MgLaRu₂Ge₂ (P4mm, no. 99), Ni_Ru center, 1-in-8 replacement by DFT-r2SCAN -> cell parameter a 4.256 Å, cell length c 6.545 Å, average distance from the impurity site to the 4 nearest atoms 2.464 Å, relative variation of the volume per atom -1.005 %
TaCo₄Ag (F4̄3m, no. 216), Cu_Ag center, 1-in-4 replacement by DFT-PBEsol -> cell parameter a 6.602 Å, average distance from the impurity site to the 16 nearest atoms 2.732 Å, relative variation of the volume per atom -1.238 %
Pt₂S₃ (R3̄m, no. 166), Cu_Pt center (3-fold site), 1-in-12 replacement by r2SCAN+rVV10 -> cell parameter a 3.562 Å, cell length c 48.85 Å, average distance from the impurity site to the 3 nearest atoms 2.260 Å, relative variation of the volume per atom -0.508 %
γ-ZrH (P42/mmc) by DFT-r2SCAN -> cell parameter a 3.250 Å, cell length c 4.965 Å, D_calc 5.842 g/cm³, mean distance to the closest neighbouring atom 2.045 Å, average distance from H to its 4 nearest neighbors 2.045 Å [measured: a = 3.243, c = 4.948 Å (diffraction)]
hexagonal HgO by r2SCAN+D3(BJ) -> cell parameter a 3.588 Å, cell length c 8.761 Å [measured: a = 3.577, c = 8.681 Å (trigonal)]
PtNiGa (C2/m) by DFT-r2SCAN -> cell parameter a 8.229 Å, length of lattice vector b 3.769 Å, cell length c 5.265 Å, D_calc 13.51 g/cm³, mean distance to the closest neighbouring atom 2.553 Å, β (conventional cell) 103.2 deg
PtCuBi₂ (P3̄m1, no. 164) by DFT-r2SCAN -> cell parameter a 4.407 Å, cell length c 5.304 Å, D_calc 12.59 g/cm³, mean distance to the closest neighbouring atom 2.749 Å, average distance from Cu to its 8 nearest neighbors 2.833 Å
ZrS3 (P21/m) by rVV10 -> cell parameter a 5.188 Å, length of lattice vector b 3.672 Å, cell length c 9.052 Å [measured: a = 5.134, b = 3.636, c = 9.003 Å (powder XRD, on the paper's own axes)]
CuF₃ (Im3̄, no. 204) by DFT-r2SCAN -> cell parameter a 7.294 Å
Sn₂TeS₆ (P3̄1m, no. 162), Cl_S center, 1-in-18 replacement by r2SCAN+D3(BJ) -> cell parameter a 6.469 Å, cell length c 5.985 Å, average distance from the impurity site to the 3 nearest atoms 2.795 Å, relative variation of the volume per atom 1.151 %
Ca3TeO6 (P21/c), As substituting for O (site 2 of 3), 1 in 24 by DFT-HSE06 -> cell parameter a 5.661 Å, length of lattice vector b 5.962 Å, cell length c 9.837 Å, mean shortest interatomic distance from the doping site 2.435 Å, relative variation of the volume per atom 5.297 %
Sr₂MgRh₄Ge₃ (C222, no. 21), Al_Ge center (4-fold site), 1-in-9 replacement by DFT-r2SCAN -> cell parameter a 6.003 Å, length of lattice vector b 6.001 Å, cell length c 10.53 Å, average distance from the impurity site to the 4 nearest atoms 2.595 Å, relative variation of the volume per atom 0.203 %
BaSi (Pnma) by DFT-PBEsol -> cell parameter a 9.211 Å, length of lattice vector b 4.070 Å, cell length c 6.357 Å, D_calc 4.610 g/cm³, mean distance to the closest neighbouring atom 2.909 Å, min. internuclear distance 2.466 Å [measured: BaSi (Cmcm): density 4.433 g/cm³ (X-ray)]
wurtz-stannite Ag₂CdSnS₄, Zn_Ag center, 1-in-8 replacement by DFT-r2SCAN -> cell parameter a 8.146 Å, length of lattice vector b 7.149 Å, cell length c 6.743 Å, average distance from the impurity site to the 4 nearest atoms 2.372 Å, relative variation of the volume per atom -0.211 %
Hf5S4Se4Te2 (Cm), Sb substituting for Se (site 3 of 4), 1 in 8 by r2SCAN+D3(BJ) -> cell parameter a 32.57 Å, length of lattice vector b 3.744 Å, cell length c 6.290 Å, average distance from the impurity site to the 3 nearest atoms 2.877 Å, relative variation of the volume per atom -0.648 %
Al5P3Sb2 (Imm2) by DFT-r2SCAN -> cell parameter a 4.063 Å, length of lattice vector b 20.31 Å, cell length c 5.753 Å
MoIr3 (P63/mmc), Zr substituting for Ir, 16.7% Zr by DFT-r2SCAN -> cell parameter a 5.592 Å, cell length c 4.489 Å, average distance from the impurity site to the 12 nearest atoms 2.802 Å, relative variation of the volume per atom 5.686 %
orthorhombic perovskite SmScO₃ by DFT-PBEsol -> cell parameter a 5.725 Å, length of lattice vector b 7.898 Å, cell length c 5.504 Å, D_calc 6.494 g/cm³, mean distance to the closest neighbouring atom 2.119 Å, min. internuclear distance 2.078 Å [measured: a = 5.759, b = 7.963, c = 5.528 Å (orthorhombic perovskite, Pnma setting, powder X-ray diffraction, on the paper's own axes)]
RuCo₂Ni (P6̄m2, no. 187) by DFT-r2SCAN -> cell parameter a 2.564 Å, cell length c 8.160 Å
WMo₉Ge₄Si₂ (P1, no. 1) by DFT-r2SCAN -> cell parameter a 4.941 Å, length of lattice vector b 7.344 Å, cell length c 7.348 Å
Co3Ni4Cu (P4mm), Pt substituting for Ni (next to 4 Cu and 8 Ni), 12.5% Pt by DFT-PBEsol -> cell parameter a 2.479 Å, cell length c 14.10 Å, average distance from the impurity site to the 12 nearest atoms 2.540 Å, relative variation of the volume per atom 3.131 %
CePdP (P6₃/mmc, no. 194), B_P center, 1-in-8 replacement by DFT-PBEsol -> cell parameter a 4.132 Å, cell length c 7.677 Å, average distance from the impurity site to the 3 nearest atoms 2.248 Å, relative variation of the volume per atom -1.780 %
BaAg2BiAs (P4/nmm), Sr substituting for Ba, 1 in 8 by DFT-r2SCAN -> cell parameter a 4.726 Å, cell length c 11.73 Å, average distance from the impurity site to the 17 nearest atoms 3.673 Å, relative variation of the volume per atom -0.440 %
Sb₂Se₂Te (R3̄m, no. 166), O_Se center, 1-in-14 replacement by r2SCAN+D3(BJ) -> cell parameter a 4.099 Å, cell length c 29.54 Å, average distance from the impurity site to the 3 nearest atoms 2.209 Å, relative variation of the volume per atom -0.443 %
HfTiNiSi2 (I-4m2), Nb substituting for Hf, 1 in 5 by DFT-r2SCAN -> cell parameter a 3.712 Å, cell length c 10.98 Å, average distance from the impurity site to the 16 nearest atoms 3.128 Å, relative variation of the volume per atom -0.605 %
beta-WSi₂, Ti_Si center, 1-in-18 replacement by DFT-r2SCAN -> cell parameter a 4.607 Å, cell length c 6.628 Å, average distance from the impurity site to the 10 nearest atoms 2.654 Å, relative variation of the volume per atom 1.491 %
MgZnO₂ (I4̄2d, no. 122), Mn_Zn center, doped at 1 in 8, biaxially strained by +0.75% in the (001) plane by DFT-PBEsol -> cell parameter a 4.576 Å, cell length c 9.125 Å, average distance from the impurity site to the 4 nearest atoms 2.021 Å, relative variation of the volume per atom 0.402 %
SrBiO₃ (C2/c, no. 15), Pb_Bi center (site 2 of 2), 1-in-8 replacement by DFT-r2SCAN -> cell parameter a 10.54 Å, length of lattice vector b 6.042 Å, cell length c 10.33 Å, average distance from the impurity site to the 6 nearest atoms 2.240 Å, relative variation of the volume per atom -0.476 %
Ba₅SnGe₂ (Fmmm, no. 69), Ca_Ba center (14-fold site), 1-in-20 replacement by DFT-r2SCAN -> cell parameter a 12.25 Å, length of lattice vector b 12.25 Å, cell length c 16.93 Å, average distance from the impurity site to the 14 nearest atoms 3.811 Å, relative variation of the volume per atom -1.250 %
Na₂₀Pd₁₀S₁₉O (Cm, no. 8) by DFT-HSE06 -> cell parameter a 10.35 Å, length of lattice vector b 17.57 Å, cell length c 10.88 Å
In₂Te₃ (I4₁md, no. 109), Hg_In center, 1-in-12 replacement by DFT-r2SCAN -> cell parameter a 8.111 Å, cell length c 12.77 Å, average distance from the impurity site to the 4 nearest atoms 2.889 Å, relative variation of the volume per atom -0.969 %
NaGeSbO5 (C2/c) by DFT-r2SCAN -> cell parameter a 6.743 Å, length of lattice vector b 8.904 Å, cell length c 7.248 Å [measured: a = 6.712, b = 8.881, c = 7.211 Å (on the paper's own axes)]